## Pb3ZrTi2O9 [#6], neutral missing Pb atom (VPb) (6-fold site), supercell size: 30 atoms, reference: pure elements
DFT-r2SCAN results
formation energy: 4.20 eV

## zinc-blende AlP [F-43m], (110) surface, 9.7 Å film
DFT-PBEsol results
ionization energy: 5.73 eV

## GeBiSbTe4 [#6], two-dimensional crystal, 1 ML
DFT-HSE06 results
remark: doubtful
ionization energy: 4.75 eV

## LaScBiAlO6 [#146]
DFT-PBE results
mean electron effective mass: 1.15 m_e

## BaFe2Al9 [#191], Co replacing Fe (CoFe), 1 in every 4 substituted
DFT-r2SCAN results
substitution energy: -1.00 eV

## ordered TlAl0.5In0.5Se2 [#121]
HSE03 results
remark: doubtful: it includes the strain energy of another functional's geometry
energy of mixing from TlInSe2 and TlAlSe2 in the I4/mcm structure: 1.168 meV/atom

## MnCo2Ge [Fm-3m]
vdW-DF-C09 results
density of states within about 0.4 eV of the Fermi level: 0.446 states/eV per atom
largest spin moment on one atom: 2.948 μB
expt.: ordered moment = 3.25 μB (for Mn, XMCD)

## bcc Fe [Im-3m], (001) surface, 9.9 Å film
DFT-PBE results
surface energy: 2.46 J/m2
expt.: Fe (Im-3m): mean surface energy = 1.95 J/m²

## SiGeO4 [Cmmm], (100) surface, 9.2 Å film
optB88-vdW results
calculated smallest direct gap: 2.087 eV

## TiPdSi2(010) surface [#11], t_film = 5.3 Å
DFT-PBEsol results
mean distance to the nearest neighbour: 2.428 Å
distance between the film's outermost nuclei: 4.000 Å
shortest distance between two atoms: 2.372 Å

## MoGeSi [#107]
DFT-PBE results
lattice constant a: 3.275 Å
lattice constant c: 8.081 Å
density: 7.535 g/cm³
mean distance to the nearest neighbour: 2.636 Å
shortest distance between two atoms: 2.634 Å

## Pb4Te3S [Pm-3m]
WC results
remark: doubtful: it includes the strain energy of another functional's geometry
energy of mixing from PbS and PbTe in the Fm-3m structure: 61.86 meV/atom

## ScVB2(010) surface [#11], t_film = 9.2 Å
DFT-PBEsol results
surface energy: 2.89 J/m2

## ordered Zr0.5Ti0.5PtSi2 [#6], Au replacing Pt (AuPt) (site 1 of 2), 25% Au doping
DFT-PBEsol results
density of states within about 0.4 eV of the Fermi level: 0.420 states/eV per atom

## PtTe(10-11) surface [#166], t_film = 13.5 Å
DFT-PBEsol results
mean distance to the nearest neighbour: 2.571 Å
distance between the film's outermost nuclei: 14.01 Å
shortest distance between two atoms: 2.557 Å

## ordered Hf0.5Zr0.5SnS4 [#6]
optB88-vdW results
remark: doubtful: it includes the strain energy of another functional's geometry
formation energy: -1.14 eV/atom

## m-HfO2(010) surface, t_film = 7.8 Å
SCAN results
ionization energy: 3.94 eV

## Sb4AsTe4Br, neutral missing Te atom (VTe) (site 2 of 4) in a sheet, supercell size: 20 atoms, reference: pure elements
DFT-PBE results
remark: doubtful: it includes the strain energy of another functional's geometry
formation energy: 1.15 eV

## TaNbP2 [Imm2], (010) surface, 10.0 Å film
DFT-r2SCAN results
surface energy: 2.84 J/m2

## Ti3SnO8 [#71], N replacing O (NO) (site 1 of 3), 3.12% N doping
DFT-r2SCAN results
lattice constant a: 6.043 Å
lattice constant b: 6.599 Å
lattice constant c: 6.569 Å
mean distance from the doped site to its 3 nearest neighbours: 2.052 Å
change in volume per atom: 0.723 %

## K4AgAuP2 [#12]
DFT-r2SCAN results
remark: doubtful
hole mass (harmonic mean over directions): 1.744 m_e

## ordered Al0.125Ga0.875As0.5Sb0.5 [#156]
PET-MAD-S 1.6 (machine-learned potential) results
formation energy: -0.30 eV/atom

## Al3B2P2As3 [R3m], (11-20) surface, 5.6 Å film
DFT-PBE results
surface energy: 0.70 J/m2

## theta-Al2O3
DFT-PBE results
shortest distance between two atoms: 1.778 Å

## Fe3NiB2(110) surface [#42], t_film = 3.6 Å
DFT (LDA) results
remark: doubtful: it includes the strain energy of another functional's geometry
surface energy: 3.25 J/m2

## ordered Sn0.5Ge0.5Se0.5Te0.5(11-20) surface [#160], t_film = 8.3 Å
DFT-PBE results
calculated band gap: 0.60 eV

## Cu2Bi2Al2S3Cl8 [#176], two-dimensional crystal, 1 ML
DFT-HSE06 results
calculated band gap: 2.33 eV

## TaW(010) surface [#65], t_film = 11.5 Å
DFT-PBE results
mean distance to the nearest neighbour: 2.761 Å
distance between the film's outermost nuclei: 9.260 Å
shortest distance between two atoms: 2.708 Å

## Sc2InN3, (001) slab, t_film ≈ 10 Å, surface ∥ parent {110}_cubic, outermost Sc → Y
DFT-HSE06 results
electron affinity: 1.94 eV

## TaSiC2 [#160]
PET-OMat-S (machine-learned potential) results
remark: without LO-TO splitting
highest zone-center phonon frequency: 722 cm-1

## CrNiTe2(010) surface [#44], t_film = 5.7 Å
DFT-PBEsol results
work function: 4.57 eV

## Ta3CN2 [Amm2]
DFT-PBE results
lattice constant a: 2.935 Å
lattice constant b: 9.233 Å
lattice constant c: 5.222 Å